Calculated properties

## SrCu2GeSe4 [I-42m], (001) surface
r2SCAN results
surface energy per unit area: 0.25 J m⁻²

## BaTaO3(111) [Pm-3m]
r2SCAN+rVV10 results
surface energy per unit area: 1.74 J m⁻²

## monoclinic GaAlO3 [C2/m]
r2SCAN results
crystal density: 4.89 g cm⁻³
E_hull (compound itself excluded from the hull): 2 meV atom⁻¹
crystal binding energy relative to isolated atoms: 5.69 eV per atom

## CrBO3 [Pnma]
r2SCAN+U results
mean linear CTE at 300 K (r2SCAN+U, full QHA): 4.6 10⁻⁶/K
fraction of the positive contribution to thermal expansion canceled by modes with negative Grüneisen parameters at 300 K (r2SCAN+U): 0.00 %
measured: CrBO3 (R-3c): linear thermal expansion coefficient = 6 10⁻⁶/K (powder, 295 to 903 K, high-temperature X-ray diffraction)